When an Al-for-Ir substitution (AlIr) (site 1 of 2) in orthorhombic WIr3O8 (Immm) (1 of 6 replaced) is calculated with GGA-PBE, the lattice constant a is 6.223 Å, the lattice constant b is 6.469 Å, the lattice constant c is 6.539 Å, the mean distance from the doped site to its 6 nearest neighbours is 1.972 Å and the change in volume per atom is -1.679 %. When monoclinic hafnium oxide(010) surface (P21/c) (5.2 Å slab) is calculated with HSE06@PBE, the electron affinity is 1.62 eV. Measurements on HfO2 (phase not stated) find an electron affinity of 2.7 eV. When an As-for-Si substitution (AsSi) in orthorhombic ordered TiSi0.5Ge0.5 (Pmmm) (1 of 8 replaced) is calculated with PET-OMat-S (machine-learned potential), the substitution energy is -0.28 eV. When hexagonal gallium(II) sulfide (GaS) (P-6m2) is calculated with PBE+D3(BJ), the lattice constant a is 3.608 Å, the lattice constant c is 15.38 Å, the density is 3.900 g/cm³, the mean distance to the nearest neighbour is 2.355 Å and the mean spacing of the layers is 7.690 Å. Measurements on GaS (hexagonal, P63/mmc) find a density of 3.75 g/cm³. When an As-for-Te substitution (AsTe) (site 6 of 7) in monoclinic ordered WSe0.25Te1.75 (Cm) (1 of 14 replaced) is calculated with rVV10, the computed gap between filled and empty levels is 0.000 eV. We ran r²SCAN on rhombohedral Mo3CP2(10-10) surface (R32) (4.7 Å slab) and found that its density of states within about 0.2 eV of the Fermi level is 0.611 states/eV per atom. We ran r²SCAN on a Cl-for-O substitution (ClO) (4-fold site) in orthorhombic Na4SeSO8 (F222) (1 of 16 replaced) and found that its mean distance from the doped site to its nearest neighbour is 2.673 Å and its change in volume per atom is 8.078 %. We ran GGA-PBEsol on orthorhombic TaTi3Si4 (Pmmm) and found that its lattice constant a is 3.567 Å, its lattice constant b is 4.303 Å and its lattice constant c is 7.549 Å. When tetragonal TaRuN(100) surface (P4/nmm) (6.0 Å slab) is calculated with GGA-PBE, the density of states within about 0.2 eV of the Fermi level is 0.761 states/eV per atom. We ran GGA-PBE on the (001) surface of HfZrN2 (I41/amd) (9.0 Å film) and found that its density of states within about 0.2 eV of the Fermi level is 0.381 states/eV per atom. We ran GGA-PBEsol on hexagonal lithium disulfide (LiS) (P-62m) and found that its density is 1.967 g/cm³, its mean distance to the nearest neighbour is 2.363 Å, its lattice constant a is 6.795 Å, its lattice constant c is 4.941 Å and its mean distance from Li to its 6 nearest neighbours is 2.587 Å. When a two-dimensional structure of 1T-Nb2CS2 (3L) is calculated with PBE+D3(BJ), the mean distance to the nearest neighbour is 2.326 Å, the height between the outermost atoms is 22.63 Å and the mean spacing of the layers is 8.484 Å. When RuNiGe2 (Pmc21) is calculated with r²SCAN (remark: doubtful), the density of states within about 0.2 eV of the Fermi level is 0.172 states/eV per atom. We ran r²SCAN+rVV10 on B27 titanium monosilicide and found that its volume is 14.7 Å³/atom. When a (001) film of RuCoSi2 (about 9 Å thick) is calculated with MS2, the work function is 4.41 eV. When cubic perovskite strontium zirconate is calculated with r²SCAN, the volume is 14.3 Å³/atom. In the lab, SrZrO3 (Pnma) shows a volume of 13.79 Å³/atom (diffraction).